Computed values

Q: What does N12-SX give for PbHfO3 (R3m) (-0.75% biaxial strain in the (0001) plane)?
A: The computed band gap is 4.3 eV.
Measurements on unstrained PbHfO3 (perovskite, Pbam) find a band gap of 3.4 eV (optical measurement).

Task: estimate the SevenNet-0 (machine-learned potential) result for TiAuAl2 (P4/mmm).
Answer: volume 16 Å3/atom

Task: estimate the rVV10 result for Au1 S2 Sb1 (Pnma, orthorhombic).
Answer: ΔE$_f$ -0.1 eV atom⁻¹

Task: estimate the PET-MAD-S 1.6 (machine-learned potential) result for Pb7 S2 Se1 Te4 (R3m, rhombohedral).
Answer: elastic modulus C$_{44}$ 37.38 GPa, Poisson's ratio (Hill) 0.281, longitudinal sound velocity v$_l$ (polycrystalline) 3.084 km s⁻¹, polycrystalline transverse sound velocity 1.702 km s⁻¹ and θ$_D$ from elastic constants 178.3 K

Q: What does DD-RSH-CAM give for Cs1 Ga1 Te2 (P$\bar{1}$, triclinic)?
A: The computed band gap is 2.8 eV.

Task: estimate the DFT (r2SCAN) result for K1 Na2 S1 Sb1 Se3 (Cm, monoclinic).
Answer: lowest zone-centre optic mode frequency (negative when imaginary) 50.48 cm-1, ε$_∞$ (isotropic average) 4.480 and n$_∞$ (orientational average) 2.117

Q: What does rVV10 give for BrCl (Cm)?
A: The volume is 31 Å3/atom.

Task: estimate the r2SCAN+rVV10 result for Al1 As2 Ga2 In2 Sb3 (Cm, monoclinic).
Answer: ΔE$_f$ -0.3 eV atom⁻¹

Q: What does DFT-PBEsol give for Rh3 Ta1 Ti2 (P4/mmm, tetragonal)?
A: The computed band gap is 0.0 eV.

Q: What does hybrid DFT (HSE06) give for Zn1 Zr5 (P$\bar{6}$2m, hexagonal)?
A: The elastic modulus C$_{33}$ is 171.1 GPa, the elastic modulus C$_{44}$ is 48.73 GPa, the Poisson's ratio (Hill) is 0.270, the longitudinal sound velocity v$_l$ (polycrystalline) is 4.976 km s⁻¹, the polycrystalline transverse sound velocity is 2.792 km s⁻¹ and the θ$_D$ from elastic constants is 330.2 K.

Q: What does DFT (r2SCAN) give for Ag2 Au1 (C2/m, monoclinic)?
A: The unit cell dimension a is 10.84 Å, the b is 2.876 Å, the cell length c is 6.949 Å, the ρ$_{calc}$ is 13.15 g/cm³, the mean NN distance is 2.876 Å and the β (conventional cell) is 105.9 °.

Task: estimate the hybrid DFT (HSE06) result for Al3 Cu1 La1 (Fmm2, orthorhombic).
Answer: volume 20 Å3/atom